Compound	Symmetry	System	Method	Remark	Result	experiment
monoclinic MnS4Sb2	-	-	r2SCAN+rVV10	-	unit cell dimension a 12.57 angstrom; lattice parameter b 3.802 angstrom; c-axis lattice parameter 15.05 angstrom; calculated density 4.316 g/cm³; mean NN distance 2.511 angstrom; angle β between the conventional lattice vectors a and c 114.0 degrees	a = 12.747, b = 3.799, c = 15.106 Å (single crystal, single-crystal X-ray diffraction, on the paper's own axes); MnS4Sb2 (Pnma): density 4.512 g/cm³ (single crystal, 295 K, X-ray density, single-crystal X-ray diffraction)
Li3VO4	Pmn21	-	PBE	-	unit cell dimension a 6.349 angstrom; lattice parameter b 5.473 angstrom; c-axis lattice parameter 5.003 angstrom; calculated density 2.594 g/cm³; mean NN distance 1.821 angstrom	a = 6.326, b = 5.446, c = 4.947 Å (diffraction, on the paper's own axes)
Al2PSb	R3m	-	PBEsol	-	unit cell dimension a 4.106 angstrom; c-axis lattice parameter 20.24 angstrom; calculated density 3.484 g/cm³; mean NN distance 2.450 angstrom; distance from antimony to the closest atom in its first coordination shell 2.591 angstrom; longest Sb–neighbour distance in the first coordination sphere 2.657 angstrom	-
CsFeGeO4	P63	-	PBE+U	-	unit cell dimension a 5.666 angstrom; c-axis lattice parameter 9.523 angstrom	-
ordered BiSbSe0.5Te2.5	-	isolated sheet	PBEsol	-	unit cell dimension a 4.246 angstrom; lattice parameter b 7.354 angstrom; mean NN distance 2.942 angstrom; z_max − z_min of the atomic positions 7.494 angstrom	-
OSn	-	isolated sheet	LDA	-	unit cell dimension a 3.739 angstrom; mean NN distance 2.205 angstrom; z_max − z_min of the atomic positions 2.340 angstrom	-
wurtzite CuI	P63mc	-	PBE	-	unit cell dimension a 4.288 angstrom; c-axis lattice parameter 7.056 angstrom; calculated density 5.629 g/cm³; mean NN distance 2.631 angstrom	a = 4.31 Å (hP4); CuI (marshite, F-43m): density 5.68 g/cm³ (measured specific gravity)
Ge2C3	R3m	-	rVV10	-	unit cell dimension a 2.923 angstrom; c-axis lattice parameter 47.38 angstrom; calculated density 5.152 g/cm³; mean NN distance 1.804 angstrom; distance from germanium to the closest atom in its first coordination shell 1.875 angstrom; longest Ge–neighbour distance in the first coordination sphere 2.556 angstrom	-
Ba2MnNiO6	P4/mmm	-	PBE	-	unit cell dimension a 3.928 angstrom; c-axis lattice parameter 8.071 angstrom; calculated density 6.459 g/cm³; mean NN distance 2.110 angstrom; distance from oxygen to the closest atom in its first coordination shell 1.906 angstrom; longest O–neighbour distance in the first coordination sphere 1.964 angstrom	-
SiGeC14	Imm2	-	PBE	-	unit cell dimension a 5.377 angstrom; lattice parameter b 5.458 angstrom; c-axis lattice parameter 7.767 angstrom; calculated density 3.917 g/cm³; mean NN distance 1.601 angstrom; distance from silicon to the closest atom in its first coordination shell 1.754 angstrom	-
B6Co12Tb	R-3m	-	PBE	-	unit cell dimension a 9.383 angstrom; c-axis lattice parameter 7.400 angstrom	a = 9.454 Å (SrNi12B6 type, 298 K)
A15 SbTa3	-	-	PBE	-	unit cell dimension a 5.299 angstrom; calculated density 14.84 g/cm³; mean NN distance 2.728 angstrom	a = 5.26 Å (A15)
LaScAl2O6	P4/mmm	-	PBE	-	unit cell dimension a 3.732 angstrom; c-axis lattice parameter 7.454 angstrom; calculated density 5.339 g/cm³; mean NN distance 2.001 angstrom; distance from scandium to the closest atom in its first coordination shell 2.579 angstrom; longest Sc–neighbour distance in the first coordination sphere 2.639 angstrom	-
AsCdGeN	P3m1	at p = 1 GPa	PBE	-	unit cell dimension a 3.784 angstrom; c-axis lattice parameter 6.391 angstrom; calculated density 5.742 g/cm³; mean NN distance 2.108 angstrom; distance from cadmium to the closest atom in its first coordination shell 2.277 angstrom; longest Cd–neighbour distance in the first coordination sphere 2.277 angstrom	-
SeSnTeZn	R3m	-	PBE+D3(BJ)	-	unit cell dimension a 4.185 angstrom; c-axis lattice parameter 23.60 angstrom; calculated density 5.437 g/cm³; mean NN distance 2.651 angstrom	-
Al2InSb3	Cm	Cm ordering, 50% unlike pairs	PBE	-	unit cell dimension a 23.34 angstrom; lattice parameter b 4.505 angstrom; c-axis lattice parameter 7.778 angstrom; calculated density 4.599 g/cm³; mean NN distance 2.720 angstrom; angle β between the conventional lattice vectors a and c 109.4 degrees	-
Al8CaEu	Cmmm	-	PBE	-	unit cell dimension a 6.149 angstrom; lattice parameter b 11.26 angstrom; c-axis lattice parameter 6.112 angstrom; calculated density 3.202 g/cm³; mean NN distance 2.745 angstrom	-
Au3CoCu2In6	P2/m	-	PBE	-	unit cell dimension a 5.474 angstrom; lattice parameter b 9.341 angstrom; c-axis lattice parameter 5.618 angstrom; calculated density 9.608 g/cm³; mean NN distance 2.732 angstrom; angle β between the conventional lattice vectors a and c 118.1 degrees	-
cubic Br3CsSn	Pm-3m	-	r2SCAN	-	unit cell dimension a 5.843 angstrom; calculated density 4.091 g/cm³; mean NN distance 3.163 angstrom	a = 5.803 Å (cubic perovskite, 300 K, powder XRD)
AlTaO4	Cmc21	+3% uniaxial strain along [001]	PBE	-	unit cell dimension a 3.593 angstrom; lattice parameter b 16.06 angstrom; c-axis lattice parameter 5.176 angstrom; calculated density 6.046 g/cm³; mean NN distance 1.851 angstrom; distance from oxygen to the closest atom in its first coordination shell 1.793 angstrom	unstrained AlTaO4 (alumotantite, Pbcn): density 7.47 g/cm³
Ti5C2N3	C2/m	+1% biaxial strain in the (001) plane	r2SCAN	-	unit cell dimension a 9.663 angstrom; lattice parameter b 4.310 angstrom; c-axis lattice parameter 6.777 angstrom; calculated density 5.114 g/cm³; mean NN distance 2.118 angstrom; distance from carbon to the closest atom in its first coordination shell 2.103 angstrom	-
ordered Hf0.5Zr0.25Ti0.25O2	Pm	+3% (001) biaxial strain	PBEsol	-	unit cell dimension a 5.876 angstrom; lattice parameter b 3.497 angstrom; c-axis lattice parameter 7.076 angstrom; calculated density 7.633 g/cm³; mean NN distance 2.007 angstrom; distance from hafnium to the closest atom in its first coordination shell 2.035 angstrom	-
ordered Sn0.5Ge0.5Se	Pmn21	-	rev-vdW-DF2	-	unit cell dimension a 4.037 angstrom; lattice parameter b 11.33 angstrom; c-axis lattice parameter 4.447 angstrom; calculated density 5.703 g/cm³; mean NN distance 2.684 angstrom; distance from selenium to the closest atom in its first coordination shell 2.580 angstrom	-
Al3GaN6Sc2	Cm	uniaxially strained by -1% along [001]	PBEsol	-	unit cell dimension a 11.69 angstrom; lattice parameter b 3.264 angstrom; c-axis lattice parameter 7.570 angstrom; calculated density 3.825 g/cm³; mean NN distance 1.920 angstrom; distance from aluminum to the closest atom in its first coordination shell 1.841 angstrom	-
HfO9Pb3Zr2	P3m1	+1.5% (0001) biaxial strain	PBEsol	-	unit cell dimension a 5.939 angstrom; c-axis lattice parameter 7.179 angstrom; calculated density 8.529 g/cm³; mean NN distance 2.116 angstrom; distance from hafnium to the closest atom in its first coordination shell 2.030 angstrom; longest Hf–neighbour distance in the first coordination sphere 2.153 angstrom	-
FeO	I-4m2	at p = 1.5 GPa	LDA	doubtful	unit cell dimension a 3.095 angstrom; c-axis lattice parameter 4.207 angstrom; volumetric strain -1.199 %	-
SnBiSbS4	I-4m2	-	PBEsol	-	unit cell dimension a 5.580 angstrom; c-axis lattice parameter 11.14 angstrom; calculated density 5.531 g/cm³; mean NN distance 2.754 angstrom	-
In2Ga2SSe3	P3m1	+1.2% biaxial strain in the (0001) plane	PBE+D3(BJ)	-	unit cell dimension a 3.897 angstrom; c-axis lattice parameter 16.14 angstrom; calculated density 4.991 g/cm³; mean NN distance 2.546 angstrom; distance from sulfur to the closest atom in its first coordination shell 2.437 angstrom; longest S–neighbour distance in the first coordination sphere 2.437 angstrom	-
PbZnBiCl	P-6m2	-1% biaxial strain in the (0001) plane	rev-vdW-DF2	-	unit cell dimension a 3.481 angstrom; c-axis lattice parameter 20.79 angstrom; calculated density 7.870 g/cm³; mean NN distance 2.868 angstrom; distance from zinc to the closest atom in its first coordination shell 2.331 angstrom; longest Zn–neighbour distance in the first coordination sphere 2.443 angstrom	-
ordered In0.75Ga0.25Te0.5Se0.5	P3m1	uniaxially strained by -4.5% along [1-100]	PBE+D3(BJ)	-	unit cell dimension a 3.998 angstrom; c-axis lattice parameter 16.97 angstrom; calculated density 5.683 g/cm³; mean NN distance 2.679 angstrom; distance from gallium to the closest atom in its first coordination shell 2.620 angstrom; longest Ga–neighbour distance in the first coordination sphere 2.684 angstrom	-
As2BiMg3P	P-6m2	at p = 0.5 GPa	PBEsol	-	unit cell dimension a 4.626 angstrom; c-axis lattice parameter 10.88 angstrom; calculated density 3.811 g/cm³; mean NN distance 2.567 angstrom; distance from phosphorus to the closest atom in its first coordination shell 2.647 angstrom; longest P–neighbour distance in the first coordination sphere 2.671 angstrom	-
rhombohedral double perovskite Ba2BiO6Ta	-	-0.8% (0001) biaxial strain	PBEsol	-	unit cell dimension a 6.023 angstrom; c-axis lattice parameter 14.72 angstrom; calculated density 8.194 g/cm³; mean NN distance 2.157 angstrom; distance from bismuth to the closest atom in its first coordination shell 2.327 angstrom; longest Bi–neighbour distance in the first coordination sphere 2.327 angstrom	-